DFT results

compound  space group  case  functional  remark  result  experimental value
Sr4Zn2TaSbO10F2  Cm, No. 8  ion: Mn2+  a hybrid's calculation of manganese's light (HSE06 ΔSCF on r²SCAN+U's structure, scaled to measurement)  -  luminescence energy of divalent manganese 1.87 eV  -
barium calcium hafnium oxide (BaCaHfO4)  Pnma, No. 62  -  HSE  -  formation energy per atom -3.19 eV/atom  -
silver cobalt telluride (AgCoTe4)  P21/c, No. 14  (001) face  r²SCAN+rVV10  -  E_surf 0.50 J/m^2  -
intermetallic Ti3TcRh2  P4/mmm, No. 123  -  r²SCAN  -  formation energy per atom -0.81 eV/atom  -
Ta2SiTe4  P21/c, No. 14  -  HSE  -  calculated minimum vertical gap between the valence and conduction bands 0.68 eV; calculated energy gap including spin-orbit interaction 0.20 eV  -
cesium zinc gallium selenide (CsZn4Ga5Se12)  P1, No. 1  -  r²SCAN+rVV10  -  magnetic moment 0.00 μB per atom  -
ZnSiP2  Pna21, No. 33  -  HSE  -  formation energy per atom -0.39 eV/atom  ZnSiP2 (I-42d): formation enthalpy = -123.9 kJ/mol, or -0.321 eV/atom
CsY3Ru8Ge4Si2As2  P4/mmm, No. 123  -  r²SCAN  -  K_0 89 GPa  -
gadolinium nickel hafnium oxide (Gd4NiHf2O12)  P1, No. 1  -  r²SCAN  the magnetic order is undecided  magnetic moment 0.00 μB per atom  -
NaAuIn3Pb  P4/nmm  -  r²SCAN  -  volume per atom 26.5 A^3/atom  -
Ba3Ca4H12BrCl  P-6, No. 174  -  r²SCAN  -  density 3.43 g/cm³; formation energy ΔE_cp relative to the most competing phases 67 meV per atom; cohesive energy E_c 3.06 eV/atom  -
Al2SbP  I-42d  (211) surface  r²SCAN  -  E_surf 0.88 J/m^2  -